First-principles data

formula & space group & case & expt. & theory & remark & result \\
\hline
CuW2Ta2 & I4/mmm & - & - & LDA (VWN) & - & density of states within about 0.2 eV of the Fermi level 0.631 states/eV per atom \\
InAu2Ba & R-3m & - & - & DFT-r2SCAN & - & volume 27.8 Å³/atom \\
BaNa2SiSe4 & I-42m & - & - & BLYP & - & mean electron mass 0.46 m_e \\
PbTlI3 & R-3 & - & - & DFT-PBEsol & - & hole mass (harmonic mean over directions) 0.478 m_e; shear modulus (Hill average) 2.51 GPa; Young's modulus (Hill average) 7.14 GPa; elastic constant C11 18.42 GPa; elastic constant C12 14.90 GPa \\
CuAg2In & I4/mmm & - & - & DFT-HSE06 & - & volume 17.3 Å³/atom \\
Al3GaN3Sb & P3m1 & - & - & rVV10 & - & lowest optical phonon at the zone centre (negative if imaginary) 38.47 cm⁻¹ \\
Ag5Sn & C2 & - & - & PET-OMAD-S (machine-learned potential) & without LO-TO splitting & top optical phonon 160 cm-1 \\
rock-salt TaC & Fm-3m & +1.6% biaxial strain in the (110) plane & unstrained TaC (Fm-3m): plasma energy 7.9 eV (fit to optical phase data) & DFT (LDA) & - & density of states within about 0.2 eV of the Fermi level 0.327 states/eV per atom; mean Fermi velocity 9.134 10⁵ m/s; Drude plasma energy (mean over directions) 8.018 eV; resistivity times mean free path, ρλ (mean over directions) 7.151 10⁻¹⁶ Ω m² \\
Cd3SeTe2 & I-4m2 & - & - & SG4 & - & volume 32.1 Å³/atom \\
ZrGe5Ta2C2 & I4/mmm & - & - & DFT-r2SCAN & - & density 8.809 g/cm³; mean distance to the nearest neighbour 2.247 Å; lattice constant a 6.362 Å; lattice constant c 7.827 Å; mean distance from Zr to its 2 nearest neighbours 2.126 Å; mean distance from Ge to its 2 nearest neighbours 2.162 Å \\
ordered In1.5Al0.5S3 & Cm & +2.4% shear strain between [100] and [010] & - & rVV10 & doubtful: the cells may differ in a second way, such as a distortion that only some of them made, so their differences needn't come from the stated change & energy relative to the unstrained cell -0.479 meV/atom; shear stress 0.415 GPa \\
CdZnHfSc & P4mm & - & - & WC & - & density of states within about 0.2 eV of the Fermi level 0.844 states/eV per atom; mean Fermi velocity 2.404 10⁵ m/s \\
KRb2TlCl6 & R-3 & - & - & DFT-r2SCAN & - & density 3.174 g/cm³; mean distance to the nearest neighbour 2.791 Å; lattice constant a 7.938 Å; lattice constant c 18.03 Å; mean distance from the K site to its 6 nearest neighbours 3.048 Å \\
Sc6Mg2C & Fm-3m & - & - & MS1 & - & density of states within about 0.2 eV of the Fermi level 0.968 states/eV per atom \\
Bi2FeBa3O9 & P-3m1 & at 1.5 GPa & - & AM05+U & - & density of states within about 0.4 eV of the Fermi level 0.082 states/eV per atom; spin polarisation near the Fermi level -39.36 %; largest spin moment on one atom 4.150 μB \\
LaBa3 & Fm-3m & - & - & WC & - & bulk modulus 15 GPa \\
chalcostibite CuSbS2 & - & -0.8% biaxial strain in the (001) plane & unstrained CuSbS2 (Pnma): volume 20.70 Å³/atom (diffraction) & DFT-PBEsol & - & volume 19.8 Å³/atom \\
Ga7PAs4Sb2 & R3m & - & - & DFT-PBEsol & without LO-TO splitting & top optical phonon 344 cm-1 \\
Ta2NbWRu2 & Cmmm & at 15 GPa & - & DFT-PBEsol & - & lowest optical phonon at the zone centre (negative if imaginary) 112.2 cm⁻¹ \\
HfRuCuSi2 & I-4m2 & - & - & DFT-r2SCAN & - & density 9.139 g/cm³; mean distance to the nearest neighbour 2.440 Å; lattice constant a 3.745 Å; lattice constant c 10.35 Å; mean distance from the Ru site to its 8 nearest neighbours 2.505 Å \\
GaAgGeSe4 & I-4 & +2.4% uniaxial strain along [100] & unstrained GaAgGeSe4 (tetragonal, I-42d): density 5.389 g/cm³ (calculated from X-ray cell) & DFT-r2SCAN & - & lattice constant c 10.35 Å; density 5.218 g/cm³; mean distance to the nearest neighbour 2.428 Å; shortest distance from Ag to its first shell of neighbours 2.664 Å; longest distance from Ag to its first shell of neighbours 2.667 Å; mean transverse strain -0.722 % \\
GaInMg2Ba & Fmm2 & - & - & DFT-r2SCAN & - & volume 27.8 Å³/atom \\
V2Zr2CN & P2/m & - & - & DFT-PBEsol & - & mean distance from the V site to its 3 nearest neighbours 2.014 Å \\
ordered Zr0.75Ti0.25O2 & P-43m & +1.6% biaxial strain in the (001) plane & - & HSE06+BSE & - & binding energy of the lowest direct exciton 0.593 eV; energy of the lowest bright exciton 4.515 eV; refractive index at 589 nm with excitons 2.363 \\